When ordered P<sub>2</sub>Te<sub>1.5</sub>S<sub>1.5</sub> in Cm is calculated with rev-vdW-DF2, the E<sub>form</sub> is 0.01 eV atom⁻¹.
We ran r²SCAN on CsVCl6 in R-3m and found that its E<sub>form</sub> is -1.50 eV atom⁻¹.
When SrMnNiGe<sub>2</sub> (strontium manganese nickel germanide) in F222 (F222 site ordering) is calculated with r2SCAN+rVV10, the volume per atom is 18.7 A^3/atom.
We ran GGA-PBEsol on LuAg4 in I4/m and found that its near-Fermi-level density of states (DOS, window half-width ≈ 0.2 eV) is 0.310 states/eV per atom, its G<sub>VRH</sub> is 38.07 GPa, its E<sub>Hill</sub> is 102.1 GPa, its c<sub>11</sub> is 142.0 GPa, its c<sub>12</sub> is 83.29 GPa and its c<sub>13</sub> is 95.32 GPa.
We ran DFT-LDA on Sc<sub>4</sub>AsS<sub>4</sub> in C2/m and found that its volume per atom is 19.1 A^3/atom.
We ran HSE06+D3(BJ) on ZrNAt in Pmmn and found that its electron effective mass is 0.41 m₀.
When ordered W<sub>0.5</sub>Mo<sub>0.5</sub>Se<sub>0.5</sub>Te<sub>1.5</sub> in P-6m2 is calculated with DFT-LDA (remark: doubtful: it includes the strain energy of another functional's geometry), the E<sub>form</sub> is -0.30 eV atom⁻¹.
When intermetallic Ti<sub>4</sub>GaSn in P-6m2 (biaxial ε<sub>∥</sub> = +1%, (0001) plane) is calculated with HSE, the near-Fermi-level density of states (DOS, window half-width ≈ 0.2 eV) is 0.543 states/eV per atom.
When Nb (niobium metal) in R-3m is calculated with r2SCAN-L, the near-Fermi-level density of states (DOS, window half-width ≈ 0.2 eV) is 1.390 states/eV per atom and the Fermi-surface average of v<sub>F</sub> is 4.146 10⁵ m/s.
We ran r²SCAN on Cd<sub>3</sub>Zn<sub>4</sub>SSe<sub>6</sub> in Cm (+1.5% uniaxial strain parallel to [010]) and found that its volume per atom is 24.8 A^3/atom.
When SiPd2 in I4/mmm (+2.25% shear strain between [100] and [001]) is calculated with r²SCAN, the average nearest-neighbour interatomic distance is 2.487 Å and the minimum distance from Pd to its nearest neighbors is 2.487 Å.
We ran r²SCAN on intermetallic FePt<sub>2</sub> in I4<sub>1</sub>/amd (ferromagnetic (110) planes stacked antiferromagnetically) and found that its magnetic moment is 0.00 μ_B/atom.
We ran CAM-B3LYP on K<sub>4</sub>TlInCl<sub>6</sub> (potassium thallium indium chloride) in C2/m (biaxial ε<sub>∥</sub> = +0.5%, (010) plane) and found that its calculated E<sub>gap</sub> is 7.02 eV.
When AuCu3-type TmIn<sub>3</sub> is calculated with PBEsol+U, the magnetic moment is 0.32 μ_B/atom.
We ran HSE on PbSn<sub>2</sub>ZnTe<sub>4</sub> (lead tin zinc telluride) in P4mm and found that its calculated E<sub>gap</sub> is 0.00 eV.
When MnF<sub>3</sub> (manganese trifluoride) in C2/c (up-up-down-down magnetic structure) is calculated with r2SCAN-L, the maximum local spin moment is 3.647 Bohr magnetons and the relative total energy (ferromagnetic start = 0) is 79.51 meV per Mn atom. When MnF3 (monoclinic, C2/c) is measured, the ordered moment is 4 μB (for Mn, 4.2 K).
When Mn<sub>3</sub>Al<sub>2</sub>B<sub>2</sub> (manganese aluminum boride) in Cmmm (magnetic ordering: ferromagnetic) is calculated with r²SCAN (remark: doubtful), the volume per atom is 10.3 A^3/atom.
When ordered Ta<sub>0.25</sub>Nb<sub>0.75</sub>P<sub>2</sub> in P1 (biaxial ε<sub>∥</sub> = +3.6%, (001) plane) is calculated with r²SCAN, the ΔE vs. the undeformed cell is 37.16 meV per atom and the average in-plane stress (σ<sub>xx</sub> + σ<sub>yy</sub>)/2 (tensile > 0) is 9.680 GPa.
When intermetallic Hf<sub>2</sub>NbIn in Cmcm is calculated with GGA-PBEsol, the Debye temperature from elastic constants is 252.4 K.
We ran optB86b-vdW on 1T-PtS2 in P-3m1 and found that its electron effective mass is 0.30 m₀.
When InGeSb in R3m is calculated with MS1, the E<sub>form</sub> is 0.13 eV atom⁻¹.
When NaBi<sub>2</sub>TaO<sub>6</sub> (sodium bismuth tantalum oxide) in R3 (46% unlike-species pairs, R3 ordering) is calculated with MACE-MPA-0 (machine-learned potential), the ΔE relative to the R3 ordered structure (100% unlike pairs) is 34.71 meV per atom.
When C<sub>4</sub>H<sub>12</sub>I<sub>4</sub>N<sub>2</sub> in P-1 is calculated with HSE06+D3, the cell parameter a is 6.466 Å, the unit cell dimension b is 7.577 Å, the c-axis lattice parameter is 8.217 Å, the density is 3.021 g cm⁻³, the average nearest-neighbour interatomic distance is 1.361 Å and the minimum distance from H to its nearest neighbors is 1.033 Å. Experiment gives it a = 6.519, b = 7.495, c = 8.131 Å (single crystal, 295 K, single-crystal X-ray diffraction, on the paper's own axes).
We ran r²SCAN on intermetallic BaMg<sub>2</sub>LaCu in P4/mmm and found that its near-Fermi-level density of states (DOS, window half-width ≈ 0.2 eV) is 0.869 states/eV per atom.
When ZrMo<sub>2</sub>Se<sub>8</sub> (zirconium molybdenum selenide) in P-3m1 is calculated with HSE06+D3(BJ), the electron effective mass is 0.63 m₀.
When intermetallic Nb<sub>3</sub>Rh in Cmcm is calculated with HSE, the volume per atom is 16.5 A^3/atom. When Nb3Rh (Pm-3n) is measured, the volume is 16.73 Å³/atom (diffraction).
We ran r²SCAN on Al<sub>4</sub>NP<sub>2</sub>Sb in P1 and found that its volume per atom is 20.2 A^3/atom.
When intermetallic BaLaPt<sub>4</sub> in F-43m is calculated with r²SCAN, the volume per atom is 20.5 A^3/atom.
When CsSbCl<sub>6</sub> (cesium hexachloroantimonate(V)) in R-3m is calculated with r²SCAN, the E<sub>form</sub> is -1.28 eV atom⁻¹.
When Sr<sub>3</sub>V<sub>2</sub>O<sub>8</sub> (strontium orthovanadate) in C2 (biaxial ε<sub>∥</sub> = -1.6%, (001) plane) is calculated with SOGGA11 (remark: doubtful), the electron effective mass is 2.47 m₀.
We ran r2SCAN+D3(BJ) on C<sub>4</sub>H<sub>9</sub>NO<sub>4</sub>Se in Pc (biaxial ε<sub>∥</sub> = -0.8%, (001) plane) and found that its volume per atom is 9.6 A^3/atom.
When LaPtPb<sub>2</sub>Si (lanthanum platinum lead silicide) in I4mm is calculated with r²SCAN, the bulk modulus B is 78 GPa.